Calculated properties

r2SCAN predicts that orthorhombic WOCl$_3$ (tungsten oxytrichloride) in Immm has an ε$_{inf}$ of 4.79, a frequency of the lowest-lying optical mode of -96 cm-1, a highest Γ-point phonon frequency including LO–TO splitting of 794 cm-1, a maximum principal refractive index n$_{max}$ of 2.48 and a largest principal Born effective charge of W of 11.83 e.
r2SCAN+rVV10 predicts that tetragonal Ba$_2$CrS$_2$Br$_2$ in I4/mmm has a volume per atom of 28 Å^3/atom.
r2SCAN's bands fitted to HSE06's (with spin-orbit coupling) gives zinc-blende gallium(III) nitride in F$\bar{4}$3m (temperature: 300, bands: hse06, carriers: electrons, doping: 19) a HSE06+SOC band gap of the bands used of 3.00 eV.
r2SCAN predicts that monoclinic Ca$_2$Mg(BO$_3$)$_2$ in C2/m has an E$_{form}$ of -3.1 eV per atom.
r2SCAN+rVV10 gives tetragonal iron gallium telluride FeGa$_2$Te$_4$ in I$\bar{4}$ a maximum local magnetic moment of 3.31 Bohr magnetons, a saturation magnetisation μ_0M_s of 0.00 T and an energetic preference for ferromagnetism over the lowest-lying alternative ordering of -15 meV per magnetic atom.
HSE06 gives rhombohedral RaPoO$_3$ in R3c a total magnetic moment per atom of 0.0 Bohr magnetons per atom.
As measured, KClO3 (P21/m) has a volume of 17.05 Å³/atom (diffraction). r2SCAN predicts that KClO3 phase II in R3m has a volume per atom of 16 Å^3/atom.
r2SCAN+rVV10 predicts that cubic Cs$_2$SiCl$_6$ in Fm$\bar{3}$m has a total magnetic moment per atom of 0.0 Bohr magnetons per atom.
derived from perturbation theory for the dielectric response (r2SCAN) predicts that monoclinic AuGeSb$_2$Se$_5$ in P2/m has a maximum principal refractive index n$_{max}$ of 5.48 and an average Born effective charge of Ge of 5.14 e.
r2SCAN+rVV10 gives orthorhombic SnBrCl in Pnma an E$_{form}$ of -1.0 eV per atom.
PBE gives TiMo in Imma a total magnetic moment per atom of 0.0 Bohr magnetons per atom.
r2SCAN+rVV10 gives CsBi2ClF6 in Cmcm an E$_{form}$ of -2.6 eV per atom.
r2SCAN, for the best-conducting or the mean polarisation predicts that rhombohedral lithium germanide Li$_3$Ge in R3m (remark: above a zero of ε1 at 1.35 eV that is too damped to count) has an energy of the first plasmon for the polarisation of highest conductivity or averaged over polarisations of 13.08 eV.
r2SCAN predicts that monoclinic potassium mercury tin fluoride K$_2$Hg$_3$Sn$_2$F$_{12}$ in C2/m has a volume per atom of 17 Å^3/atom.
r2SCAN, of the electrons alone, at long wavelengths predicts that Mg2SnS4 in Pnma has a refractive index n of 2.257 and a birefringence magnitude of 0.196.
r2SCAN predicts that rhombohedral Fe-Al compound Fe$_4$Al in R$\bar{3}$m has an E$_{form}$ of -0.2 eV per atom.
r2SCAN+rVV10 predicts that monoclinic cesium lanthanum tin selenide CsLaSnSe$_4$ in P2$_1$ has a volume per atom of 34 Å^3/atom.
Experimentally, BI3 (P63/m) has a density of 3.96 g/cm³ (298 K). r2SCAN+D4 predicts that hexagonal BI$_3$ (boron iodide) in P6$_3$/mmc has a D$_{calc}$ of 3.04 g cm⁻³ and an energy above the lowest-energy combination of other phases of 71 meV/atom.
r2SCAN, harmonic predicts that Mg4HgO5 in R-3m has a lowest Γ-point optical phonon frequency (r2SCAN, negative if imaginary) of 82 cm-1, a largest vibrational wavenumber at the Brillouin-zone centre (r2SCAN, LO shift omitted) of 752 cm-1, a lowest r2SCAN phonon frequency at zone-boundary points q = G/2 (negative if imaginary) of 8 cm-1, a frequency of the most unstable phonon mode from r2SCAN (negative, or 0 if all modes are stable) of 0 cm-1, a highest r2SCAN phonon frequency of 767 cm-1 and a centre of gravity of the r²SCAN vibrational density of states of 365 cm-1.
PBE predicts that monoclinic Sr-Au-Bi compound SrAu$_2$Bi$_2$ in P2$_1$/m has an E$_{form}$ of -0.5 eV per atom.
r2SCAN+D4 gives orthorhombic CdIBr in Pmmn a conduction-band effective mass of 0.30 m₀.
r2SCAN predicts that KPt2N in P4/mmm (remark: the magnetic order is undecided) has a total magnetic moment per atom of 0.0 Bohr magnetons per atom.
r2SCAN predicts that orthorhombic BaICl (barium chloroiodide) in Pnma has an ε$_{elec}$ from r2SCAN of 3.64.
a learned potential, Reuss's bound at 300 K, on a structure that the potential relaxed and DFT didn't predicts that YCuAl in P-62m has a Reuss bulk modulus at 300 K from a machine-learning interatomic potential of 79.6 GPa.
Experiment gives Li2HgSnSe4 (Pmn21) a band gap of 1.93 eV (single crystal) and a density of 5.219 g/cm³ (single crystal, calculated from X-ray cell). HSE06 gives Li2HgSnSe4 in I-4 a computed minimum direct energy gap of 2.16 eV, a D$_{calc}$ of 5.08 g cm⁻³ and an energy above the lowest-energy combination of other phases of -17 meV/atom.
a calculation of effective masses (r2SCAN on HSE06's structure, without spin-orbit coupling) gives tetragonal strontium gallium niobium oxide Sr$_2$GaNbO$_6$ in I4/m an average effective mass of holes of 1.87 m₀, a DOS effective mass of electrons m$_{de}$ of 5.73 m₀, a minimum directional electron effective mass of 1.28 m₀, an electron effective mass in the heaviest direction of 2.48 m₀, a splitting between the lowest and next conduction bands at the conduction band minimum of 0.00 eV and a hole density-of-states effective mass of 6.58 m₀.
r2SCAN+rVV10, averaged at 300 K predicts that tetradymite-type Sb$_2$Te$_2$Se has an average effective mass of holes of 0.133 m₀.
PBEsol gives tetragonal Sr-Pd-Ga compound SrPd$_2$Ga$_2$ in I4/mmm (wavelength: 633, thickness: 10) a b* component in CIE L*a*b* color space of 19, a C*$_{ab}$ of 19, a flat-surface absorptance averaged over the solar spectrum of 30 %, a visible light transmission (VLT) at 10 nm film thickness of 49 %, a hyperbolic bandwidth of 0.00 eV and a ΔR between polarizations at 633 nm of 9 points.
r2SCAN+rVV10 predicts that KTaTe2 in R3m has a volume per atom of 28 Å^3/atom.
r2SCAN+rVV10 gives hexagonal K$_2$ZnPF in P6$_3$/mmc a total magnetic moment per atom of 0.0 Bohr magnetons per atom.
r2SCAN predicts that cubic La-Cd-Tl compound La$_2$CdTl in Fm$\bar{3}$m has a computed energy gap of 0.0 eV.
r2SCANh predicts that monoclinic LiAlSiS$_4$ in C2 has an E$_{form}$ of -1.2 eV per atom.